Calculated properties

Formula, Space group, System, Functional, Result, experiment
B1 CaSe, -, "ε_[001] = +2.25%, uniaxial", HSE, calculated smallest direct gap 4.064 eV, "unstrained CaSe (NaCl type, Fm-3m): smallest direct gap 4.9 eV (single crystal, 2 K, direct gap at X point)"
rutile MgF2, -, at p = 6 GPa, GGA-PBE, mean electron effective mass 0.52 m_e, -
Al2InN3, I-4m2, -, GGA-PBE, volume 12 Å³/atom, -
zinc-blende ZnSe, F-43m, "ε_[111] = +1%, uniaxial", GGA-PBE, volume 24 Å³/atom, unstrained ZnSe (F-43m): volume 22.55 Å³/atom (diffraction)
SnPtO2, R-3m, -, GGA-PBEsol, density of states within about 0.2 eV of the Fermi level 0.409 states/eV per atom; mean Fermi velocity 4.708 10⁵ m/s, -
cubic BAs, -, -, PBEsol on HSE06 bands + SOC, "electron mobility at 300 K (mean over directions) 1346 cm²/(V s); electron mobility at 300 K (along the stress) 1346 cm²/(V s); electron mobility at 300 K (across the stress, on average) 1346 cm²/(V s); hole mobility at 300 K (mean over directions) 2125 cm²/(V s); hole mobility at 300 K (along the stress) 2125 cm²/(V s); hole mobility at 300 K (across the stress, on average) 2125 cm²/(V s)", -
defect chalcopyrite Ga2CdSe4, -, -, PBEsol+D3, calculated smallest direct gap 1.487 eV, "smallest direct gap 2.5 eV (direct, photoconductivity)"
gamma-AlTi, -, under biaxial strain of +1.5% in the (001) plane, r²SCAN, "resistivity times mean free path, ρλ (in the basal plane) 8.487 10⁻¹⁶ Ω m²; resistivity times mean free path, ρλ (along c) 10.74 10⁻¹⁶ Ω m²; energy relative to the unstrained cell 4.454 meV/atom; mean in-plane stress, positive in tension 2.803 GPa", -